With MACE-MPA-0 (machine-learned potential), we obtain for L12 Ag₃Au a cell volume per atom of 18 Å³ per atom.
Calculations on Ga8P5As3 in Pm (+0.5% biaxial strain in the (100) plane) with revPBE yield a theoretical bandgap energy of 0.8 eV.
With LDA, we obtain for a sheet of As2Se3 (+1.2% uniaxial strain along a shortest lattice vector) a lattice parameter a of 3.732 Å, a b-axis lattice constant of 9.197 Å, a nearest-neighbor distance averaged over all atoms of 2.505 Å, a vertical distance between the top and bottom atoms of 5.628 Å, a distance from selenium to the closest atom in its first coordination shell of 2.421 Å and a maximum first-shell bond length around selenium of 2.974 Å.
Calculations on NiPtSi₄ in R-3m, no. 166 with PBE yield a formation energy from the elements of -0.3 eV atom⁻¹.
With LDA, we obtain for ZnSnO3 in R3m (+1.2% biaxial strain in the (0001) plane) a cell volume per atom of 11 Å³ per atom.
Calculations on Bi₄Ni₃ in C2/m, no. 12 (+1% equibiaxial strain in (001)) with PBE yield a cell volume per atom of 22 Å³ per atom.
Calculations on Ga2AlN2Sb in P3m1 with HSEsol yield a theoretical bandgap energy of 0.0 eV.
With PBE, we obtain for δ-SnAu a density of states within about 0.2 eV of the Fermi energy of 0.311 states/eV per atom and a mean Fermi velocity ⟨vF⟩ of 11.57 10⁵ m/s.
Calculations on inverse spinel Mg2SnO4 in Imma (+3% shear strain between [010] and [001]) with PET-MAD-S 1.6 (machine-learned potential) yield a ΔE vs. the undeformed cell of 3.356 meV/atom and a shear component of the stress tensor of 3.103 GPa.
In the lab, unstrained TiCu (amorphous) shows a density of 6.25 g/cm³. In the lab, unstrained TiCu (γ, B11, P4/nmm) shows a = 3.11, c = 5.89 Å. With PBE, we obtain for γ-TiCu in P4/nmm (-1% uniaxial strain along [001]) a lattice parameter a of 3.139 Å, a unit-cell edge length c of 5.862 Å, a density of 6.404 g cm⁻³, a nearest-neighbor distance averaged over all atoms of 2.609 Å, a distance from titanium to the closest atom in its first coordination shell of 2.641 Å and a maximum first-shell bond length around titanium of 3.139 Å.
With PBEsol, we obtain for Al₅Nb in P-3m1, no. 164 a density of 3.796 g cm⁻³, a nearest-neighbor distance averaged over all atoms of 2.802 Å and an avg. NN distance at the Nb site (12 neighbors) of 2.860 Å.
Experimentally, unstrained TiH2 (Fm-3m) has a band gap of 0 eV (metallic, no gap). With vdW-DF2, we obtain for ε-TiH₂ in I4/mmm, no. 139 (+0.8% equibiaxial strain in (001)) a theoretical bandgap energy of 0.0 eV.
Measurements on GaAs (F-43m) find a band gap of 1.42 eV (zincblende, 300 K, spectroscopic ellipsometry). With HSE06, we obtain for zinc-blende GaAs in F-43m, no. 216 a theoretical bandgap energy of 1.0 eV.
With PBE, we obtain for a 2D sheet of WSSe (+0.8% in-plane biaxial strain) (remark: doubtful) an ionization potential (IP) of 5.1 eV.
Calculations on Ni₂Rh₃La₂C₄ in Fmmm, no. 69 with PBE yield a lattice parameter a of 5.235 Å, a b-axis lattice constant of 10.37 Å and a unit-cell edge length c of 10.72 Å.
Calculations on ZnBa₂N₂ in I4/mmm, no. 139 (-3% biaxial strain parallel to (100), zero out-of-plane strain) with LDA (remark: without LO-TO splitting) yield a highest Γ-point phonon frequency of 692 1/cm.